Crystal & Symmetry & Method & Remark & Energy of formation [eV per atom] & experiment \\
\hline
BaMg$_{2}$Sn$_{2}$ & P4/nmm & BEEF-vdW & doubtful: it includes the strain energy of another functional's geometry & -0.5 & - \\
Al$_{5}$CuIr$_{4}$ & P4/mmm & GGA-PBEsol & - & -0.8 & - \\
Fe$_{3}$Mn$_{2}$Ni$_{7}$ & F222 & r²SCAN & - & -0.1 & - \\
Mo4C3 & R3m & SevenNet-0 (machine-learned potential) & - & -0.1 & - \\
AsF$_{2}$OSbSr$_{2}$Ti$_{2}$ & I4mm & GGA-PBEsol & - & -2.4 & - \\
ordered Mg$_{0.5}$Zn$_{0.125}$Cd$_{0.375}$Te & C2 & GGA-PBEsol & - & -0.6 & - \\
AgCo$_{2}$Ir & R-3m & r²SCAN & - & 0.2 & - \\
SrCaAuAg & F-43m & MACE-MPA-0 (machine-learned potential) & - & -0.5 & - \\
O$_{3}$Se$_{8}$Te & C2 & rev-vdW-DF2 & - & -0.1 & - \\
Br$_{6}$Cs$_{2}$Ta & P-3m1 & r2SCAN+SOC & - & -1.6 & - \\
CoScZnZr & F-43m & GGA-PBEsol & - & -0.3 & - \\
Cu$_{4}$NiPdZn$_{6}$ & I4/mmm & HSE & doubtful: it includes the strain energy of another functional's geometry & -0.2 & - \\
S$_{2}$Sb$_{2}$Te & R-3m & r2SCAN+D4 & - & -0.2 & - \\
MoS$_{10}$Ta$_{2}$W$_{2}$ & Cm & r2SCAN+D3(BJ) & - & -1.1 & - \\
Sb$_{2}$ZnZr$_{6}$ & P-62m & r²SCAN & - & -0.6 & - \\
Co$_{2}$NiPdPt$_{2}$ & P4mm & PET-OMat-S (machine-learned potential) & - & -0.1 & - \\
Pt$_{3}$S$_{4}$Se$_{4}$V & Pm & r2SCAN+D3(BJ) & - & -0.6 & - \\
ordered PbSnSe$_{0.5}$Te$_{0.25}$S$_{1.25}$ & Pm & GGA-PBEsol & - & -0.5 & - \\
Au$_{2}$Ba$_{2}$OSr$_{2}$ & I4/mmm & HSE & doubtful: it includes the strain energy of another functional's geometry & -1.1 & - \\
PdSn$_{4}$ & Ccce & GGA-PBEsol & - & -0.3 & formation enthalpy -135 kJ/mol \\
Cd$_{3}$S$_{2}$Te & P6$_{3}$mc & r2SCAN-L & doubtful: it includes the strain energy of another functional's geometry & -0.7 & - \\
CoGa$_{3}$Zr$_{8}$ & P422 & r2SCAN+rVV10 & - & -0.4 & - \\
As$_{2}$GaNi$_{7}$ & I4/mmm & r2SCAN+rVV10 & - & -0.3 & - \\
Ce2Br5 & P21/m & PET-OMat-S (machine-learned potential) & doubtful: it relaxed to a cell whose proportions differ from the given one's by over 8% & -2.0 & - \\